HgIn2As2Br2 (space group C2), +1.12% shear deformation between [001] and [010] by DFT-PBE => CBM effective mass 0.29 m0
Zr2MoRh3 (space group R-3m) by PET-OMat-S (machine-learned potential) (remark: without LO-TO splitting) => highest phonon wavenumber at q = 0 (without LO–TO splitting) 304 1/cm
PbSrSn2O6 (space group I-42m) by DFT-PBEsol (remark: doubtful: it includes the strain energy of another functional's geometry) => ΔEf -1.85 eV/atom
KTlAl2Cl8 (space group Cmmm) by DFT-PBEsol => volume 25.5 Å3/atom
beta-YDS, under uniaxial strain of +3% in the [001] direction by DFT-PBEsol => volume 13.1 Å3/atom [observed: unstrained Y2Si2O7 (C2/m): volume = 12.92 Å³/atom (280 K, diffraction)]
hcp ruthenium metal (space group P63/mmc) by GFN1-xTB (tight binding) => volume 14.1 Å3/atom [observed: volume = 13.57 Å³/atom (diffraction)]
TaMoN2 (space group P-6), under uniaxial strain of +2% in the [11-20] direction by DFT-PBE => density of states within about 0.4 eV of the Fermi energy 0.468 states/eV per atom, E_strain 3.947 meV per atom, uniaxial normal stress (compression negative) 5.686 GPa
MnPS3 (space group C2/m), +1.6% biaxial strain in the (001) plane by rev-vdW-DF2 => calculated energy gap 1.00 eV [observed: unstrained MnPS3 (monoclinic, C2/m): band gap = 3.0 eV]